MgTiMoO6 (P21212)
functional: r²SCANh
heat of formation: -2.73 eV/atom

monoclinic Hf2TeSe2S (P2/m, no. 10), temperature: 300, bands: hse06
functional: derived from Boltzmann transport at a constant relaxation time (r²SCAN's bands fitted to HSE06's, with spin-orbit coupling), and from Boltzmann transport with scattering in proportion to the density of states (r²SCAN's bands fitted to HSE06's, with spin-orbit coupling)
intrinsic (undoped) Seebeck coefficient S at 300 K (consensus of both models): 163 μV K⁻¹

hexagonal Ta4InSnB4 (P-6m2, no. 187)
functional: r²SCAN
volumetric mass density: 12.36 g/cm³
formation energy ΔE_cp relative to the most competing phases: 214 meV per atom
crystal binding energy relative to isolated atoms: 6.72 eV/atom
D(E_F): 0.34 per eV per atom

orthorhombic HfSnSe3 (Pnma, no. 62), temperature: 300
functional: r²SCAN+rVV10
κ_ph ∥ c (300 K, BTE, r2SCAN): 0.59 W/m·K

monoclinic BiNbO4 (P2/c, no. 13)
functional: r²SCAN+rVV10
V/N: 13.1 A^3/atom
experiment: BiNbO4 (P-1): volume = 13.55 Å³/atom (diffraction)

Zr3W3Sb4Te10 (R3m)
functional: r²SCAN+rVV10
magnetic moment per atom: 0.00 μB/atom

RbBiO2 (C2/c)
functional: r²SCAN
V/N: 21.4 A^3/atom

monoclinic HfSn2S4 (C2/m, no. 12), (20-3) surface plane
functional: r²SCAN+rVV10
E_surf: 0.19 J/m2

orthorhombic Ca2Ni (Pnma, no. 62)
functional: r²SCAN
current spin polarization P (majority minus minority): 0.00 %
minimum plasma frequency over all directions: 2.51 eV
free-carrier plasma frequency along the direction where it is highest: 2.81 eV
ρλ: 26.8 10⁻¹⁶ Ω m²
ρ × λ (best axis): 24.5 10⁻¹⁶ Ω m²
worst-axis ρλ product: 32.9 10⁻¹⁶ Ω m²

cubic Y4PtGa12 (Im-3m, no. 229)
functional: r²SCAN
volumetric mass density: 7.31 g/cm³
formation energy ΔE_cp relative to the most competing phases: 0 meV per atom
crystal binding energy relative to isolated atoms: 3.98 eV/atom
D(E_F): 0.19 per eV per atom

tetragonal Ge2SiO6 (P4_2/mnm, no. 136), temperature: 300, grain: 20
functional: r²SCAN
κ_ph ∥ c (300 K, BTE, r2SCAN): 42.39 W/m·K

tetragonal Ca8Mg2NiPt (P-4m2, no. 115)
functional: r²SCAN, for the best-conducting or the mean polarisation
ħω_p of the lowest plasmon (most conductive polarisation or polarisation average): 9.72 eV